Computed values

With HSE, we obtain for monoclinic Si3O3N2 in No. 9 a theoretical minimum direct energy gap of 6.58 eV. Calculations on the (11-23) face of hexagonal Si3TeO9 in No. 176 with r²SCAN (remark: may be polar) yield a γ_surf of 1.4 J/m2. Calculations on monoclinic Ti2TaNb2O7(PO4)3 in No. 13 with HSE yield a theoretical minimum direct energy gap of 4.11 eV. With r2SCAN+U ΔSCF, scaled to measurement, we obtain for orthorhombic strontium lanthanum aluminum oxide Sr2LaAlO5 in No. 46 an estimated E_abs (Ce³⁺, lowest 4f→5d) of 2.83 eV. With r²SCAN, we obtain for the (110) face of L21 Ni2MnSn an electron work function of 4.5 eV. When AlSb (F-43m) is measured, the bulk modulus is 58.2 GPa. Calculations on cubic aluminum antimonide AlSb in No. 216 with r²SCAN yield a bulk modulus B of 56 GPa. Calculations on defect chalcopyrite CoGa2S4 with r2SCAN+rVV10 yield a net spin moment of 0.0 μB/atom. With r²SCAN, we obtain for the (111) face of monoclinic erbium yttrium copper oxide ErY2CuO6 in No. 12 a γ_surf of 0.9 J/m2. Calculations on Bi4Ta3IO16 in P1 with r2SCAN+rVV10 yield a heat of formation of -2.0 eV per atom. Calculations on tetragonal intermetallic W3Al in No. 129 with r²SCAN yield a density ρ of 15.43 g cm⁻³, an energy relative to competing phases of 39 meV per atom, a cohesive energy of 6.92 eV per atom and a total DOS at the Fermi energy of 0.52 per eV per atom. Calculations on rhombohedral ZnBeSiO4 in No. 148 with r²SCAN yield a density ρ of 3.78 g cm⁻³, an energy relative to competing phases of 24 meV per atom and a cohesive energy of 5.63 eV per atom. Calculations on Mn8Ge in I4/mmm with r²SCAN (remark: the magnetic order is undecided) yield a highest magnetic moment on any atom of 3.70 μB, a magnetization of 0.00 T and a magnitude of the spin polarisation of the Fermi-level density of states of 0.00 %. Calculations on a neutral S-site vacancy in spinel CdSc2S4 with r2SCAN+rVV10 yield a vacancy-induced change in total magnetic moment of 0.00 μB. Calculations on tetragonal Na2Ti2As2O in No. 139 with r²SCAN yield a heat of formation of -1.4 eV per atom. With r2SCAN+rVV10, we obtain for orthorhombic strontium platinum oxide SrPtO3 in No. 62 a density ρ of 8.85 g cm⁻³, an energy relative to competing phases of 60 meV per atom and a cohesive energy of 5.01 eV per atom. With r²SCAN, we obtain for ZnIn2GeN4 in I-4 a heat of formation of -0.2 eV per atom.